Cu in a dilute Rh–Cu alloy at 770 °C was studied in our DFT code (LDA), where its solute–vacancy exchange barrier equals 0.984 eV, its attempt frequency ν0 equals 3.15 THz, its activation energy Ea of the impurity diffusion coefficient equals 3.97 eV and its decimal logarithm of the solute diffusion coefficient in square centimetres per second equals -20.68.

Within r²SCAN+rVV10, LiCaPO4 (space group I-4) is found to have a volume per atom of 11.2 Å^3/atom. When LiCaPO4 (P31c) is measured, the volume is 11.63 Å³/atom (diffraction).

the (11-22) AcGaGe surface (space group P-6m2) was studied in r2SCAN meta-GGA, where its surface energy γ equals 0.77 J/m^2.

Within r²SCAN+rVV10, Cs2LiAlCl6 (space group Fm-3m) is found to have a net spin moment of 0.00 μ_B/atom.

Within r2SCAN meta-GGA, perovskite LaWN3 is found to have a net spin moment of 0.00 μ_B/atom.

C14 LuMg2 (space group P63/mmc) was studied in r2SCAN meta-GGA, where its E_form equals -0.06 eV/atom.

Ni9Bi3As8 (space group R-3m) was studied in r2SCAN meta-GGA, where its E_form equals -0.21 eV/atom.

Within r²SCAN, averaged at 300 K, NaGe2N3 (space group Cmc2_1) is found to have a mean hole effective mass mh* of 2.27 m₀.

the (0001) Mg2Rh2PdSn4 surface (space group P3m1) was studied in RPBE, where its Ead of H using RPBE equals 0.12 eV, its adsorption energy of CO calculated with the RPBE functional equals -0.73 eV and its difference in adsorption energy (H minus CO) calculated with the RPBE functional equals 0.85 eV.

Within r2SCAN meta-GGA, LaIr3Al2 (space group P6/mmm) is found to have a volume per atom of 17.5 Å^3/atom.

Within r2SCAN meta-GGA, the (210) HfPtGe surface (space group Pnma) is found to have a surface energy γ of 1.48 J/m^2.

Within r²SCAN+rVV10, RhBr3 (space group C2/m) is found to have a net spin moment of 0.00 μ_B/atom.

Within r2SCAN meta-GGA, NdNiRuSbAs (space group P4/nmm) is found to have an E_form of -0.77 eV/atom.

threefold F in HfO2, 3 nm on 1.45 nm of SiO2 with a dipole of −0.2 V was studied in our DFT code (r²SCAN, Freysoldt), where its binding energy equals 0.000 eV, its log₁₀(ΔVth/mV) equals -0.452, its base-10 logarithm of the gate leakage current density in A·cm⁻² equals -4.06 and its log10(RTN/µV) equals 2.27.

LaInI (space group P-3m1) was studied in vdW-DF-cx, where its E_form equals -1.01 eV/atom.

Li2ZnSiO4 (space group Pmn2_1) was studied in r2SCAN meta-GGA, where its volume per atom equals 10.1 Å^3/atom.

Within HSE06 hybrid DFT, LuOCl (space group P4/nmm) is found to have a calculated Eg (direct) of 6.48 eV.

LaPt2B (space group P6222) was studied in r2SCAN meta-GGA, where its net spin moment equals 0.00 μ_B/atom.

vacancy-ordered double perovskite K2TiCl6 was studied in evGW0 from PBE, where its Eg^dir (evGW₀) equals 5.36 eV.

Within r²SCAN+rVV10, Re6Te3Se8 (space group P1) is found to have a ρ_calc of 8.38 g/cc, a decomposition energy ΔEd (compound minus competing phases) of 27 meV per atom and a cohesion energy of 4.88 eV/atom.

Ca3Pd4Si4 (space group I4/mmm) was studied in r2SCAN meta-GGA, where its ρ_calc equals 5.23 g/cc, its decomposition energy ΔEd (compound minus competing phases) equals 71 meV per atom, its cohesion energy equals 4.52 eV/atom and its density of states at the Fermi level equals 0.45 per eV per atom.

wurtzite CuH was studied in r2SCAN meta-GGA, where its net spin moment equals 0.00 μ_B/atom.

Ag(111), 300 °C, 100 Pa was studied in RPBE (remark: counted from water less hydrogen), where its ΔE(O*) equals 2.23 eV.

Within DFT (PBE), the (110) surface of YPd (space group Pm-3m) is found to have a surface energy γ of 1.00 J/m^2.

ScHF (space group R-3m) was studied in vdW-DF-cx, where its ρ_calc equals 3.19 g/cc, its decomposition energy ΔEd (compound minus competing phases) equals 48 meV per atom and its density of states at the Fermi level equals 0.24 per eV per atom.

Within HSE06+D3, FrSbO3 (space group P-31c) is found to have a net spin moment of 0.00 μ_B/atom.

Neutral v_O in Sr8Mn8O21 (space group P2/m) (O-rich limit) was studied in r²SCAN+U, where its ΔEf equals 1.38 eV.

Within DFT (PBE), the (110) surface of B2 HfPt (space group Pm-3m) is found to have a WF of 3.87 eV.

Si: the Si(001) surface with 1 B, 1 Cl and 2 H added, structure c2870d was studied in r2SCAN meta-GGA, where its ΔE vs. initial structure equals -4.87 eV.

Within VASP (PBEsol), beryllium-doped BAs with a dopant concentration of 10^19 cm⁻³, annealed at 700 °C after growth at 900 °C, an anion share of 0.5 and a hydrogen partial pressure of 10^−1 bar is found to have a base-10 logarithm of the hole concentration per cm³ of 19.00, an acceptor ionization energy of 0.0454 eV, a base-10 logarithm of the equilibrium solubility in cm⁻³ of 19.87 and a dopant supersaturation of -0.384 eV.

Within HSE06 hybrid DFT, KNaO (space group P4/nmm) is found to have a calculated band gap of 3.95 eV.

CuZnP (space group Pnma) was studied in r2SCAN meta-GGA, where its ρ_calc equals 6.24 g/cc, its decomposition energy ΔEd (compound minus competing phases) equals 101 meV per atom, its cohesion energy equals 3.03 eV/atom and its density of states at the Fermi level equals 0.05 per eV per atom.